First-principles data

Formula & Space group & Method & Remark & Result & observed \\
\hline
WC-type ZrS & - & r²SCAN+SOC & - & formation enthalpy -1.9 eV per atom & - \\
ScHf2NbO8 & I-4 & r2SCAN meta-GGA & - & volume per atom 11 Å3/atom & - \\
SrCaSe4 & C2 & DFT-LDA & - & volume per atom 25 Å3/atom & - \\
MgCdZn4Se2Te4 & No. 21 & PET-OMAD-S (machine-learned potential) & - & volume per atom 28 Å3/atom & - \\
Pb2TeI2 & R-3m & PBE0+SOC & - & calculated Eg 1.7 eV & - \\
Ag3Au3O4 & No. 166 & DFT (PBEsol) & - & calculated Eg 0.0 eV & - \\
Si2N2O & No. 36 & PET-OMat-S (machine-learned potential) & - & volume per atom 12 Å3/atom & volume = 11.81 Å³/atom (diffraction) \\
Nb2AlC & No. 160 & DFT-LDA & - & density of states within about 0.2 eV of the Fermi energy 0.392 states/eV per atom; ⟨vF⟩ 4.851 10⁵ m/s & - \\
Mn2RuC6As6 & P-31m & LAK & - & largest atomic spin magnetic moment 4.236 μ_B & - \\
Cd5SSeTe3 & No. 160 & PET-OMAD-S (machine-learned potential) & - & lowest optical phonon frequency at Γ (imaginary shown as negative) 20.15 cm-1 & - \\
CsZnSb & R3m & DFT-LDA & doubtful & effective mass of electrons 0.06 m₀ & - \\
Al3InS2Se4 & No. 1 & r2SCAN meta-GGA & - & formation enthalpy -1.0 eV per atom & - \\